First-principles data

LiFeSi2O6 in P21, compare: structure by RPBE against the same structure → ΔE (RPBE) relative to the lower-lying structure in the trial report 57 meV atom⁻¹
Ag5Te2S in Fmmm by GGA-PBE → crystallographic density Dx 7.19 g cm⁻³, energy relative to the most stable decomposition products 31 meV atom⁻¹, atomization energy per atom 2.59 eV atom⁻¹, DOS at EF 0.18 per eV per atom
Eu2GeO4 in P2_1 by r²SCAN → max. atomic moment 6.74 Bohr magnetons, magnetisation μ0M 1.48 T, Fermi-level spin polarization magnitude 94 %, E(lowest non-FM order) − E(FM) 5 meV per magnetic atom
Cs2PdSe4 in C2/m by r²SCAN+rVV10 → crystallographic density Dx 4.79 g cm⁻³, atomization energy per atom 3.22 eV atom⁻¹
Cs2RbInCl6 in Fm-3m by r²SCAN+rVV10 → shear modulus μ 7 GPa, elastic modulus 18 GPa
Mn4Co3Ir5Ga4 in P-43m by r²SCAN → net spin moment 0.0 Bohr magnetons per atom
KSnAs in P6_3mc by HSE → calculated bandgap 0.8 eV; vs experiment: optical gap = 0.65 eV (from a Tauc plot for an indirect gap, at an unstated temperature, by diffuse reflectance)
EuPb2P2 in P6_3/mmc by r²SCAN+rVV10 → E_f -0.6 eV atom⁻¹